DFT results

Within HSE, MnAl2HfO6 (R3) (remark: not the ground state) is found to have a net magnetic moment of 0.50 μB/atom.
Co6PtMn5 (Cmmm) was studied in mBEEF, where its net magnetic moment equals 2.28 μB/atom.
Within DD-r2SCANH, α-O (C2/m) (started as C2/m) is found to have a net magnetic moment of 1.00 μB/atom.
CrTa4NbSi6 (P2/m) was studied in r2SCAN+rVV10, where its net magnetic moment equals 0.22 μB/atom.
Within BLYP, MnCu2Sn (I4/mmm) (remark: not the ground state) is found to have a net magnetic moment of 0.00 μB/atom. As measured, MnCu2Sn (Fm-3m) has a saturation moment per atom of 1.028 μB (saturation magnetisation).
Sc2MnCo3 (P-3m1) was studied in GGA-PBEsol, where its net magnetic moment equals 0.75 μB/atom.
FeAs (P6_3/mmc) was studied in rSCAN (remark: not the ground state), where its net magnetic moment equals 0.79 μB/atom.
Al2CoMn (P4/mmm) was studied in PBEsol+SOC, where its net magnetic moment equals 0.38 μB/atom.
Within GGA-PBEsol, Ni3CoSe2S2 (Cmm2) is found to have a net magnetic moment of 0.18 μB/atom.
VTe2 (P63mc) (+2.25% biaxial strain in the (0001) plane) was studied in HSE, where its net magnetic moment equals 0.47 μB/atom.
Within GGA-PBEsol, PuLi3O4 (I4/mmm) is found to have a net magnetic moment of 0.38 μB/atom.
Within r²SCAN, Ir2Np (R-3m) is found to have a net magnetic moment of 0.00 μB/atom.
Within GGA-PBEsol, VFeSc2O6 (R3) (-0.8% biaxial strain in the (0001) plane) (remark: doubtful) is found to have a net magnetic moment of 0.30 μB/atom.
Within GGA-PBEsol, MnLiAs (P4/nmm) (+0.5% biaxial strain in the (100) plane) is found to have a net magnetic moment of 0.00 μB/atom.
Sn4CuCo3 (P3m1) was studied in r2SCAN+rVV10, where its net magnetic moment equals 0.64 μB/atom.
CrRbSe2 (R-3m) (spins parallel) was studied in AM05, where its net magnetic moment equals 0.75 μB/atom.
CoIr2Zr4 (R-3m) (at 16 GPa) was studied in optPBE-vdW, where its net magnetic moment equals 0.12 μB/atom.
Pd2V2GeSi (Pmc2_1) (on the lattice of Ta2Pd2GeSi) was studied in HSEsol, where its net magnetic moment equals 0.60 μB/atom.
Within rVV10, CrTlO2Cl2 (Pmm2) (spins alternating (100) planes) is found to have a net magnetic moment of 0.00 μB/atom.
Within r2SCAN+rVV10, C14H24N2NiO15P4 (C2/c) (at 0.5 GPa) is found to have a net magnetic moment of 0.03 μB/atom.
NbMnSr2O6 (I4/m) was studied in HSE, where its net magnetic moment equals 0.40 μB/atom.
Within r²SCAN, Mg6FeGe2 (P-62m) (-4.5% biaxial strain in the (11-20) plane) is found to have a net magnetic moment of 0.23 μB/atom.
Cr2TaZrC4 (P2/m) was studied in GGA-PBEsol (remark: not the ground state), where its net magnetic moment equals 0.36 μB/atom.
Within GGA-PBEsol, Al3Ni2Co3Ti2 (P4mm) (remark: doubtful: the run may have ended in a false, metastable or unconverged electronic or spin state) is found to have a net magnetic moment of 0.00 μB/atom.
molysite (FeCl3) (R-3) was studied in TASK (remark: not the ground state), where its net magnetic moment equals 1.25 μB/atom.
Ni8Nb (I4/mmm) (+1.5% biaxial strain in the (100) plane) was studied in BEEF-vdW, where its net magnetic moment equals 0.10 μB/atom.
DyPo (R-3m) was studied in GGA-PBEsol, where its net magnetic moment equals 0.00 μB/atom.
Within DFT-LDA, Mn2TiS6 (C2/m) is found to have a net magnetic moment of 0.59 μB/atom.
Cd2CuV (P4/mmm) (on the lattice of VCuGa2) was studied in LDA (VWN), where its net magnetic moment equals 0.00 μB/atom.
Within PBEsol+U, LaMn2SiN (Cmcm) (+1.5% uniaxial strain along [100]) is found to have a net magnetic moment of 0.00 μB/atom.
Within revPBE0, IrCs4S4 (C2/m) (remark: not the ground state) is found to have a net magnetic moment of 0.33 μB/atom.
Within HSE, Rh4Co4W (Cm) (+2% biaxial strain in the (100) plane) (remark: doubtful: the run may have ended in a false, metastable or unconverged electronic or spin state) is found to have a net magnetic moment of 1.04 μB/atom.